Computed values

Formula, Space group, System, Functional, Remark, Result, expt.
UOSe, P4/nmm, -, PBEsol+U, doubtful, DOS near E_F (about ±0.2 eV) 0.014 states/eV per atom, -
orthorhombic chromia (Cr2O3), "Immm, #71", -, LDA+U, not the ground state, largest single-site spin moment (m_max) 2.835 Bohr magnetons, "Cr2O3 (corundum, R-3c): ordered moment 2.76 μB (for Cr, extrapolated to 0 K)"
V5W4Cr, P4/mmm, "(110) surface, 6.4 Å film", r²SCAN, -, electron work function 4.94 eV, -
monoclinic Zr5Se5O3, "Cm, #8", -, GGA-PBEsol, -, mean atomic volume 20.0 Å³/atom, -
orthorhombic CsRbPdSe2, "Imm2, #44", "neutral Rb monovacancy, relative to the pure elements, supercell of 35 atoms", GGA-PBEsol, -, E_form 2.11 eV, -
KHgC2N2I, Cmcm, -, r²SCAN, -, calculated largest spacing between adjacent energy levels near the Fermi level 2.999 eV; calculated energy separation between the highest filled and lowest empty states 2.999 eV, -
CoCu2, P2/m, -, optB88-vdW, -, DOS near E_F (about ±0.2 eV) 0.828 states/eV per atom; spin polarization near the Fermi level -60.88 %; largest single-site spin moment (m_max) 1.552 Bohr magnetons, -
tetragonal Sc8InS4, "I4/m, #87", -, PET-OMat-S (machine-learned potential), without LO-TO splitting, ω_max(Γ) 389 cm^-1, -
Cd5HgTe6, R3, "neutral Te vacancy (site 3 of 4), 24-atom cell, from the pure elements", r²SCAN, -, E_form 2.26 eV, -
RuCo2Ni, P-6m2, "(11-20) surface, 5.1 Å film", r²SCAN, -, net magnetization 1.52 Bohr magnetons per atom, -
IrRhGe4, I41/amd, -, r2SCAN+SOC, -, mean atomic volume 17.1 Å³/atom, -
trigonal KLiPdCl6, "P312, #149", "neutral Cl self-interstitial, simulation box of 27 atoms", r²SCAN, -, displacement d_max of the most displaced host atom 0.166 Å, -
orthorhombic BaIrIn2 (110), "Cmcm, #63", 4.1 Å thick film, PET-MAD-S 1.6 (machine-learned potential), -, surface energy γ 0.78 J m⁻², -
tetragonal HfPdCu (110), "I4mm, #107", 9.5 Å thick film, r²SCAN, -, surface energy γ 1.71 J m⁻², -
Ag3In7Sn2, P3m1, "neutral Sn-on-In antisite (site 2 of 7), 36-atom cell, from the pure elements", N12, doubtful: it includes the strain energy of another functional's geometry, E_form -0.10 eV, -
monoclinic VSb2Se4, "C2/m, #12", -, r2SCAN+rVV10, -, lattice parameter a 13.00 Å; unit-cell parameter b 3.927 Å; c 15.71 Å, -
orthorhombic Li3RhH4, "Cmcm, #63", "neutral H monovacancy (site 2 of 2), simulation box of 48 atoms", HSE, doubtful: the result may have an error that comes from the set-up or the analysis, largest single-site spin moment (m_max) 0.213 Bohr magnetons, -
orthorhombic ordered Ba0.375Sr0.625S, "Amm2, #38", -, GGA-PBEsol, -, mean atomic volume 28.4 Å³/atom, -
orthorhombic ordered WSe0.5Te1.5, "Pmc2_1, #26", "2D form, 3-layer-thick film", DFT-LDA, doubtful, conduction band minimum below the vacuum level 3.81 eV, -
tetragonal Sr2SnSb2, "P4/mbm, #127", "neutral H interstitial, simulation box of 30 atoms", GGA-PBEsol, -, DOS near E_F (about ±0.4 eV) 0.474 states/eV per atom, -
orthorhombic La2Y2BiSb, "Imma, #74", -, HISS, -, calculated bandgap energy 0.00 eV, -
Ti3Cu6Al, Amm2, -, GGA-PBEsol, -, ΔE_f -0.15 eV atom⁻¹, -
triclinic Au5Ag2, "P-1, #2", "neutral Au monovacancy (next to 3 Ag and 9 Au), 28-atom supercell, Ag-rich conditions", GGA-PBEsol, -, E_form 0.76 eV, -
1T-PtSe2, P-3m1, "neutral Se-on-Pt antisite, 27-atom cell", r2SCAN+D3(BJ), doubtful, DOS near E_F (about ±0.4 eV) 0.237 states/eV per atom, -
rhombohedral Zr3NbO, "R-3m, #166", "F substitutional on O, substituted fraction x = 1/7", r²SCAN, -, lattice parameter a 6.357 Å; c 7.790 Å; average bond length at the dopant site (6 nearest neighbors) 2.309 Å; ΔV/V (per-atom volumes) 0.625 %, -
tetragonal Hf4NbN5, "I4/m, #87", -, r²SCAN, -, lattice parameter a 7.128 Å; c 4.506 Å, -
monoclinic Sr2Cu7AgAs4, "Pm, #6", middle impurity pair, HSE, -, DOS near E_F (about ±0.4 eV) 0.150 states/eV per atom, -
orthorhombic Ta2Ru5Rh, "Amm2, #38", -, rVV10, -, mean atomic volume 15.2 Å³/atom, -
orthorhombic hafnium oxide (HfO2), "Pbcn, #60", -, HSE, -, D_calc 9.642 g/cc; average nearest-neighbour interatomic distance 2.032 Å; lattice parameter a 4.875 Å; unit-cell parameter b 5.715 Å; c 5.206 Å; Hf–neighbour distance averaged over the 6 closest atoms 2.083 Å, "HfO2 (tetragonal, P42/nmc): density 10 g/cm³ (high-temperature form)"
Ca2RuAgO6, R3, "K substituting for Ca (site 1 of 2), 1 in 14", r²SCAN, -, cell spin magnetic moment 6 Bohr magnetons; largest single-site spin moment (m_max) 1.270 Bohr magnetons, -
tetragonal BaY4In5 (101), "P4/mmm, #123", 11.1 Å thick film, SOGGA, -, calculated bandgap energy 0.00 eV, -
ilmenite zinc metastannate, -, "Be substitutional on Zn, substituted fraction x = 1/8", vdW-DF3-opt2, -, calculated largest spacing between adjacent energy levels near the Fermi level 1.621 eV; calculated energy separation between the highest filled and lowest empty states 1.621 eV, "undoped ZnSnO3 (R-3): optical gap 3.7 eV (at an unstated temperature, by optical absorption)"